Compound  Space group  Case  Theory  Remark  Formation energy from the elements [eV per atom]  measured
Ag2HgGeSSe3  #8  -  PET-MAD-S 1.6+D3(BJ) (machine-learned potential)  -  -0.26  -
TiWNi2Si2  #11  -  OFR2  doubtful: it includes the strain energy of another functional's geometry  -0.61  -
ordered Al1.5Ga0.5Ge2O7  #1  -  r2SCAN meta-GGA  -  -2.37  -
Ba2IrZnN  #123  -  DFT (PBEsol)  doubtful: two programs disagree under PBEsol  -0.45  -
Sc3Cu2  #123  -  DFT (PBEsol)  -  -0.20  -
LaPd2Sn2  C2/m  -  PET-OMat-S (machine-learned potential)  -  -0.78  -
WMo2CrN4  #156  -  r2SCAN meta-GGA  -  -0.43  -
Ti3Ir2NiIn2Al  Amm2  -  HSE06 hybrid DFT  doubtful: it includes the strain energy of another functional's geometry  -0.73  -
LaIrAl2  #63  -  r2SCAN meta-GGA  -  -0.90  -
Y2Zr2N3  C2/m  -  r2SCAN meta-GGA  -  -1.69  -
Ge13Si  #146  -  HSE06 hybrid DFT  doubtful: it includes the strain energy of another functional's geometry  0.00  -
Li2IrBr6  P-31m  -  DFT (PBEsol)  doubtful: it includes the strain energy of another functional's geometry  -0.97  -
LiAlSiGeO6  #3  -  DFT-LDA  -  -2.66  -
Sc2CoSi2  #12  -  r2SCAN meta-GGA  -  -0.83  -
Rb4SSe  R-3m  -  PBEsol+D3(BJ)  doubtful: it includes the strain energy of another functional's geometry  -1.12  -
Ag2CO3  P21/m  -  SevenNet-0 (machine-learned potential)  -  -0.80  formation enthalpy -505.8 kJ/mol (powder, 298 K, standard thermochemical value)
Be4SiGe3P2Sb2As4  P1  -  SOGGA11  doubtful: it includes the strain energy of another functional's geometry  -0.14  -
Li8Pb3  #12  -  optB86b-vdW  doubtful: it includes the strain energy of another functional's geometry  -0.34  -
ordered In0.4Al0.6As0.8Sb0.2  #44  -  HSE06 hybrid DFT  -  -0.45  -
AgSn4  #68  -  DFT-LDA  doubtful: it includes the strain energy of another functional's geometry  0.01  -
Y3Pd2Ga3Ge  #189  -  PET-OMat-S (machine-learned potential)  -  -0.77  -
ordered AgIn0.5Ga0.5Te2  #121  -  r2SCAN meta-GGA  -  -0.34  -
Mn5FeC2  Pmn21  -  MACE-MPA-0 (machine-learned potential)  -  -0.12  -
PtAuSn4  #123  -  PET-MAD-S 1.6 (machine-learned potential)  -  -0.25  -
AlVO4  #216  -  DFT (PBEsol)  -  -2.65  -
MnNiS4  #12  freestanding sheet, number of layers: 1  DFT-LDA  doubtful: it includes the strain energy of another functional's geometry  -0.41  -
Tl3SbAs2Te6  #12  -  HSE06 hybrid DFT  -  -0.15  -
CoPt2Cu  #139  -  DFT (PBEsol)  -  -0.07  -
Pd4Co3CuO8  #166  -  r2SCAN meta-GGA  -  -0.97  -
Au3In2Bi2  C2/m  -  DFT (PBEsol)  -  -0.06  -
BiSbSi2O7  C2  -  HSE06 hybrid DFT  -  -2.12  -
Nb2WS5Se  #8  freestanding sheet, number of layers: 1  HSE06+D3(BJ)  doubtful: it includes the strain energy of another functional's geometry  -0.95  -